DFT results

r2SCAN run on Al₅Co₂ in P6₃/mmc, #194 finished: net magnetic moment = 0.00 μB/atom
r2SCAN0 run on Ag₂GeS₃ in Cmc2₁, #36 finished: computed band gap = 2.73 eV; vs lab value: band gap = 1.98 eV (optical absorption edge)
LDA run on CdSmCsSe₃ in Cmcm, #63 finished: lattice constant a = 4.223 Å, lattice constant b = 15.441 Å, lattice constant c = 10.971 Å; vs lab value: a = 4.3, b = 15.779, c = 11.201 Å (153 K, diffraction, on the paper's own axes)
OFR2 run on thorium disilicide in P6/mmm, #191 finished: volume = 20.1 Å³/atom; vs lab value: volume = 20.38 Å³/atom (diffraction)